First-principles data

Crystal  Space group  Case  Functional  Calculated E_gap [eV]  observed
CrB-type YGe  Cmcm  (110) surface, 7.9 Å film  optB88-vdW  0.0  bulk YGe (Cmcm): band gap 0 eV (metallic, no gap)
monoclinic ZrTaO4(0 0 1)  P2_1/c  10.5 Å film  DFT (r2SCAN)  0.5  -
monoclinic SnPt2SSe5  Cm  -  HSE06+D3(BJ)  1.0  -
orthorhombic Co3B(1 0 0)  Pnma  10.2 Å film  r2SCAN+rVV10  0.0  bulk Co3B (Pnma): band gap 0 eV (a metal, no gap)
monoclinic Sn4PtS3Se7  Cm  ultrathin sheet, 1 layer  rev-vdW-DF2  0.9  -
monoclinic Sc2Zr2O7  C2/m  -  hybrid DFT (HSE06)  6.0  -
trigonal Pt2NiAgAl6(11-20)  P3m1  8.4 Å film  hybrid DFT (HSE06)  0.0  -
CaZnAs  C2/m  (010) surface, 12.6 Å film  hybrid DFT (HSE06)  0.9  -
RbAgF2  R-3m  (10-10) surface, 7.1 Å film  hybrid DFT (HSE06)  3.5  -
β-Co2As2O7  C2/m  -  PBEsol+DMFT  3.3  -
tetragonal NbSn2(1 0 0)  I4/mmm  7.3 Å film  hybrid DFT (HSE06)  0.0  bulk NbSn2 (Fddd): band gap 0 eV (a metal, no gap)
monoclinic ordered PbS0.75Se0.25(0 0 1)  P2_1/m  11.9 Å film  MS2  1.4  -
rhombohedral TaIr3(0001)  R-3m  11.1 Å film  hybrid DFT (HSE06)  0.0  -
tetragonal Na2TlNbO4(1 0 0)  I-42m  5.9 Å film  DFT (PBEsol)  2.9  -
monoclinic ordered ZnSnP0.5Sb1.5  C2  -  HSE03  0.5  -
trigonal LaIrSbO6(11-20)  P312  7.9 Å film  HSEsol  0.0  -
orthorhombic WMo2Ge4Si2(1 1 0)  Fmm2  8.0 Å film  r2SCAN+SOC  0.0  -
orthorhombic ScPdSi(0 0 1)  Pnma  7.5 Å film  DFT (r2SCAN)  0.0  bulk ScPdSi (Pnma): band gap 0 eV (a metal, no gap)
hexagonal LaInO3(10-10)  P6_3/mmc  13.2 Å film  DFT (PBEsol)  2.1  -
Cr3N2  -  thin (0001)-oriented layer, about 7 Å thick, with O for the outermost N  hybrid DFT (HSE06)  0.0  -
Nb2CSe2  P-3m1  sheet, 1 layer  HSEsol  0.0  -
Y2Te3  Fddd  (001) surface, 19.3 Å film  DFT (r2SCAN)  1.2  -
NiZn13  C2/m  -  HISS  0.0  -
monoclinic Zr2CoNi(0 1 0)  P2_1/m  6.0 Å film  DFT (LDA)  0.0  -